With LDA, we obtain for rock-salt CaSe in Fm-3m a volume of 24.3 Å³/atom. With PET-OMAD-S (machine-learned potential), we obtain for Sm-type Li a volume of 20.3 Å³/atom. As measured, Li (R-3m) has a volume of 21.06 Å³/atom (20 K, diffraction).